r2SCAN run on lead zirconate titanate 50/50 (I4mm, no. 107) finished: cell volume per atom = 14 Å3/atom
PBEsol run on Ge2PbSi (R3m, no. 160) finished: cell volume per atom = 26 Å3/atom
PBEsol run on zinc silicon nitride (R-3m, no. 166), (0001)-plane biaxial strain: -3% finished: calculated lowest direct bandgap = 3.436 eV
r2SCAN run on elemental selenium (C2/m, no. 12) finished: cell length a = 6.942 Å, unit-cell parameter b = 3.813 Å, c lattice constant = 5.201 Å, density = 5.721 g/cc, average nearest-neighbor distance = 2.641 Å, angle between the a and c axes of the conventional cell = 92.55 deg; vs experimental value: Se (A8 (stable form), P3121): density 4.808 g/cm³ (298 K)
PBE run on NiPt7Si8 (Pm, no. 6) finished: density = 11.42 g/cc, average nearest-neighbor distance = 2.408 Å, cell length a = 5.600 Å, unit-cell parameter b = 7.173 Å, c lattice constant = 5.971 Å, angle between the a and c axes of the conventional cell = 90.16 deg
revPBE run on FeLi2Te2 (P-4m2, no. 115), treated as non-magnetic finished: electronic DOS in a window of about ±0.4 eV centered on the Fermi energy = 1.183 states/eV per atom
optB88-vdW run on AuCuO4 (Amm2, no. 38) finished: electronic DOS in a window of about ±0.2 eV centered on the Fermi energy = 0.644 states/eV per atom
PBEsol run on GeSiO4 (P21) (remark: doubtful) finished: mean distance between the germanium site and the 4 closest atoms = 1.737 Å
HSE06 run on BiSbTe3, 2D slab (remark: doubtful) finished: ionization potential = 5.3 eV
PET-OMat-S (machine-learned potential) run on Co4F3Li3O4 (I4/mmm, no. 139), (001)-plane biaxial strain: -1% finished: strain energy per atom = 1.444 meV atom⁻¹, half-trace of the in-plane stress tensor (compression negative) = -2.520 GPa
PET-OMAD-S (machine-learned potential) run on Ge6Si5Sn (Cm, no. 8), ε_[100] = -1.2%, uniaxial finished: strain energy per atom = 1.292 meV atom⁻¹, uniaxial stress (tension positive) = -1.494 GPa
PBE run on GeSb2Te4, sheet, +2% uniaxial strain along a shortest lattice vector finished: average nearest-neighbor distance = 2.979 Å, separation of the outermost nuclei along the surface normal = 11.06 Å, d_min(Ge–first shell) = 2.824 Å, longest center-to-vertex distance in the Ge coordination polyhedron = 2.853 Å, lateral strain ε_lat (in-plane) = -0.502 %
PBE run on AlRu3Si2W3 (P-62m, no. 189), at 4 GPa finished: cell length a = 6.123 Å, c lattice constant = 3.968 Å, density = 12.09 g/cc, average nearest-neighbor distance = 2.456 Å, d_min(W–first shell) = 2.677 Å, longest center-to-vertex distance in the W coordination polyhedron = 3.384 Å
LDA run on CaPbSn2O6 (P4/mmm) (remark: doubtful) finished: harmonic average of the effective mass of holes over crystal directions = 1.657 m_e
PBEsol run on iron hemiboride (I4/mcm, no. 140) finished: electronic DOS in a window of about ±0.2 eV centered on the Fermi energy = 0.834 states/eV per atom, spin polarisation of the electronic states near the Fermi level = -11.62 %, highest spin moment of any atom = 1.683 μB; vs experimental value: ordered moment 1.9 μB (tetragonal CuAl2-type, for Fe)
PBE run on CaCdPCl (Pmm2) finished: cell length a = 4.407 Å, unit-cell parameter b = 5.163 Å, c lattice constant = 4.275 Å, density = 3.737 g/cc, average nearest-neighbor distance = 2.628 Å
r2SCAN run on GeO8SiZr2 (Cm, no. 8) (remark: doubtful) finished: electron effective mass = 1.28 m_e
CHGNet 0.3.0 (machine-learned potential) run on barium zinc oxysulfide (Cmcm, no. 63) finished: cell volume per atom = 20 Å3/atom; vs experimental value: volume 19.47 Å³/atom (240 K, diffraction)
SevenNet-0 (machine-learned potential) run on NbO6SnSr2 (I4/m, no. 87) finished: cell volume per atom = 14 Å3/atom
PET-OMat-S (machine-learned potential) run on GaTa3 (Pm-3n, no. 223) (remark: without LO-TO splitting) finished: ω_max(Γ) = 212 cm⁻¹
HSE06 run on rocksalt yttrium mononitride (Fm-3m, no. 225) finished: calculated energy band gap = 1.0 eV; vs experimental value: band gap 1.5 eV
PBEsol run on Al3BN6Sc2 (Cm, no. 8) finished: cell volume per atom = 11 Å3/atom
PBE run on CdInAlO4 (R3m) finished: bulk elastic modulus = 147 GPa
r2SCAN run on Ca2Ge (Pnma), -1.5% biaxial strain in the (001) plane finished: cell volume per atom = 27 Å3/atom; vs experimental value: unstrained Ca2Ge (P63mc): volume 31.39 Å³/atom (diffraction)